Calculated properties

## Mg4CaZnCl12, 2D form
hybrid DFT (HSE06) results
theoretical band gap: 6.5 eV

## TlGaSeTe (space group No. 160), 2D form, 4L
rev-vdW-DF2 results
theoretical band gap: 0.0 eV

## Cs2KRbS6 (space group No. 8)
DFT (r2SCAN) results
theoretical band gap: 1.7 eV

## InSbSe3 (space group No. 160)
HSE06@PBE results
theoretical band gap: 0.7 eV
expt.: InSbSe3 (α, orthorhombic): band gap 1.1 eV

## wurtzite magnesium telluride, (10-10) surface, slab thickness = 8.0 Å
HSE06@PBE results
theoretical band gap: 3.2 eV
expt.: bulk MgTe (β, wurtzite, P63mc): band gap 3.49 eV (direct)

## ordered GaTe0.5Se0.5 (space group No. 160), 2D form, 2L
PBEsol+D3(BJ) results
theoretical band gap: 0.9 eV
expt.: GaTe0.5Se0.5 (alloy, monoclinic, C2/m): band gap 1.8 eV (nanostructure, photoluminescence)

## AgS (space group C2/c), (010) surface, 4.2 Å film
PW91 results
theoretical band gap: 0.0 eV

## zincite (zinc monoxide), (10-10) surface, slab thickness = 11.2 Å
HSE06@PBE results
theoretical band gap: 2.6 eV
expt.: bulk ZnO (P63mc): band gap 3.2 eV (bulk)

## CuAu-ordered Ga0.5Al0.5As (space group No. 115)
DFT (PBE) results
theoretical band gap: 0.8 eV

## Li2BiNbO6 (space group No. 148), (11-20) surface, slab thickness = 10.5 Å
HSE06@PBE results
theoretical band gap: 2.2 eV

## Zr3Se2S4, 2D form
HSE06@PBE results
theoretical band gap: 2.0 eV

## ordered Ge0.25Si0.75O2 (space group No. 65), (100) surface, slab thickness = 9.1 Å
HSE06@PBE results
theoretical band gap: 4.8 eV

## LaCuAl3 (space group No. 107)
DFT (r2SCAN) results
theoretical band gap: 0.0 eV

## GeWTe3, 2D form
revPBE results
theoretical band gap: 0.1 eV

## BN (space group Fmm2)
DFT (LDA) results
theoretical band gap: 3.2 eV
expt.: BN (phase not stated): band gap 6.0 eV

## Sc4Sb4SeS5Te6, 2D form
DFT (PBE) results
theoretical band gap: 0.8 eV

## magnesium metasilicate (space group No. 12), (001) surface, slab thickness = 5.5 Å
DFT (PBEsol) results
theoretical band gap: 2.9 eV
expt.: bulk MgSiO3 (enstatite, Pbca): band gap 8.8 eV (300 K, normal-incidence specular reflectance)

## HfPt3Se4Te4 (space group No. 156), 2D form, 1L
hybrid DFT (HSE06) results
theoretical band gap: 0.9 eV

## Sb2SeTe2 (space group No. 160)
r2SCAN+D4 results
theoretical band gap: 0.1 eV
expt.: Sb2SeTe2 (alloy, R-3m): band gap 0.24 eV (300 K, infrared transmission)

## monoclinic GaAlO3, (100) surface, slab thickness = 11.8 Å
HSE06@PBE results
theoretical band gap: 5.1 eV
expt.: GaAlO3 (alloy, R-3c): band gap 6.45 eV (film, XPS energy-loss onset)

## ordered Cd0.5Zn0.5S (space group No. 160), (11-20) surface, slab thickness = 7.9 Å
HSE06@PBE results
theoretical band gap: 3.0 eV

## anti-NiAs-type niobium(III) nitride, (10-10) surface, slab thickness = 7.7 Å
r2SCAN+rVV10 results
theoretical band gap: 0.0 eV
expt.: bulk NbN (δ, cubic, Fm-3m): band gap 0 eV (a metal, no gap)

## In2GeSiO7 (space group No. 8)
hybrid DFT (HSE06) results
theoretical band gap: 4.3 eV

## dicobalt carbide (space group No. 58), (100) surface, slab thickness = 8.6 Å
WC results
theoretical band gap: 0.0 eV

## ordered Nb0.8Ta0.2C (space group No. 38)
DFT (LDA) results
theoretical band gap: 0.0 eV

## BaFe2S4 (space group No. 87), (100) surface, slab thickness = 3.6 Å
DFT (r2SCAN) results
remark: doubtful
theoretical band gap: 0.0 eV

## ordered Mg0.25Zn0.75O (space group No. 38), (010) surface, slab thickness = 11.7 Å
DFT (PBEsol) results
remark: doubtful: the gap is so narrow that the bands may be crossed or inverted
theoretical band gap: 0.1 eV
expt.: Mg0.25Zn0.75O (alloy, P63mc): band gap 3.83 eV (film, optical absorption)

## zinc-blende ZnSe (space group No. 216), (110) surface, slab thickness = 16.2 Å
hybrid DFT (HSE06) results
theoretical band gap: 2.6 eV
expt.: bulk ZnSe (sphalerite, F-43m): band gap 2.58 eV (at Γ)

## luzonite-type In0.25Ga0.75P
PBE+D3 results
theoretical band gap: 1.1 eV

## InAlSe3 (space group R3c), (11-20) surface, 10.0 Å film
HSE06@PBE results
theoretical band gap: 1.6 eV

## hafnium(IV) carbide, (001)-oriented film, ≈9-Å-thick layer
DFT (PBE) results
theoretical band gap: 0.0 eV

## Zn2SO (space group P-4m2)
hybrid DFT (HSE06) results
theoretical band gap: 1.8 eV
expt.: ZnO0.5S0.5 (alloy): band gap 2.6 eV (films by pulsed laser deposition and ALD)